compound & space group & case & theory & remark & result & experimental value \\
\hline
cubic TiPdAgIn intermetallic & F-43m, No. 216 & pressure: 4 GPa & PBEsol & - & lowest optical phonon at the zone centre (negative if imaginary) 114.7 cm⁻¹ & - \\
rhombohedral ordered Hf0.5Zr0.5Se2 & R-3m, No. 166 & under biaxial strain of +1% in the (0001) plane & PBEsol & - & strain normal to the (0001) plane -0.591 % & - \\
hexagonal tungsten rhenium sulfide (WReS4) & P-6m2, No. 187 & - & rev-vdW-DF2 & - & density of states within about 0.2 eV of the Fermi level 0.547 states/eV per atom; spin polarisation near the Fermi level 15.14 %; largest spin moment on one atom 0.396 μB & - \\
monoclinic tantalum molybdenum nitride (TaMo5N6) & C2/m, No. 12 & - & PBEsol & doubtful: it includes the strain energy of another functional's geometry & formation energy -0.73 eV per atom & - \\
trigonal ordered Hf0.5Ti0.5S2 & P3m1, No. 156 & - & HSE06 & - & calculated band gap 1.12 eV & - \\
I6SbSc & - & nanosheet & HSE06 & - & calculated band gap 3.06 eV & - \\
tetragonal FeCoNi intermetallic & I4mm, No. 107 & (100) plane strained biaxially by +2%, remaining dimensions unchanged & SevenNet-0 (machine-learned potential) & - & energy relative to the unstrained cell 4.745 meV/atom; mean in-plane stress, positive in tension 3.608 GPa & - \\
rhombohedral titanium ruthenium oxide (TiRuO3) & R3c, No. 161 & - & PBE & - & calculated smallest direct gap 0.412 eV & - \\
SiC & P63/mmc & - & GFN1-xTB (tight binding) & - & calculated smallest direct gap 4.147 eV & SiC (3C, F-43m): smallest direct gap = 6.0 eV (298 K) \\
YScAl2O6 & I-42m & - & WC & - & calculated smallest direct gap 3.007 eV & - \\
tungsten sulfide (WS2) & - & nanosheet, +1% in-plane biaxial strain & GFN1-xTB (tight binding) & - & calculated smallest direct gap 1.991 eV & - \\
rhombohedral ordered LiCa2Zn0.5Cd0.5 & R-3m, No. 166 & - & PET-MAD-S 1.6 (machine-learned potential) & - & volume 27.6 Å³ per atom & - \\
tetragonal ordered Ta0.5Nb0.5C & P4/mmm, No. 123 & under biaxial strain of +0.75% in the (110) plane & PBE & - & calculated band gap 0.00 eV & - \\
trigonal hafnium titanium niobium nitride (HfTiNbN3) & P-3m1, No. 164 & +3% uniaxial deformation along [0001], cell otherwise fixed & r²SCAN & - & density of states within about 0.4 eV of the Fermi level 0.402 states/eV per atom; energy relative to the unstrained cell 12.54 meV/atom; uniaxial stress, positive in tension 12.68 GPa & - \\
cubic ordered Sn0.5Si0.5O2 & F-43m, No. 216 & - & MACE-MPA-0 (machine-learned potential) & without LO-TO splitting & highest zone-center phonon 1032 cm⁻¹ & - \\
cubic CdPt7 intermetallic & Fm-3m, No. 225 & - & PBEsol & doubtful & density of states within about 0.2 eV of the Fermi level 1.095 states/eV per atom & - \\
cuprite-type Ag2O & - & - & HSE06 & - & calculated band gap 1.28 eV & optical gap = 1.34 eV (roughly, from a Tauc plot that assumes an indirect gap, at an unstated temperature, by diffuse reflectance, on a powder) \\
cubic HfO4Si & F-43m, No. 216 & - & PBEsol & - & lowest optical phonon at the zone centre (negative if imaginary) 54.67 cm⁻¹; mean electronic relative permittivity 2.243; long-wavelength refractive index (mean over directions) 1.498; birefringence (extraordinary less ordinary index) 0.000 & HfO4Si (phase not stated): electronic permittivity = 3.8 \\
PdNiAuZn & F-43m & - & PET-OMat-S (machine-learned potential) & - & volume 14.4 Å³ per atom & - \\
trigonal ordered W0.5Mo0.5N & P3m1, No. 156 & - & SCAN & doubtful: it includes the strain energy of another functional's geometry & formation energy -0.14 eV per atom & - \\
orthorhombic ordered Sn0.5Ge0.25Si0.25O2 & Cmm2, No. 35 & - & r2SCAN+D3(BJ) & - & hole mass (harmonic mean over directions) 1.514 m_e & - \\
trigonal ordered Hf1.5Zr0.5NbN3 & P3m1, No. 156 & under biaxial strain of +1.2% in the (0001) plane & LAK & - & density of states within about 0.4 eV of the Fermi level 0.373 states/eV per atom & - \\
trigonal indium aluminum arsenide (In2AlAs3) & P3m1, No. 156 & - & PBEsol & - & calculated band gap 0.17 eV & - \\
trigonal Fe8PtNi3 intermetallic & P-3m1, No. 164 & ε_[0001] = -0.75%, uniaxial & PBEsol & - & lattice constant a 2.549 Å; lattice constant c 24.64 Å; density 9.797 g/cm³; mean distance to the nearest neighbour 2.487 Å; shortest distance from Fe to its first shell of neighbours 2.466 Å; longest distance from Fe to its first shell of neighbours 2.666 Å & - \\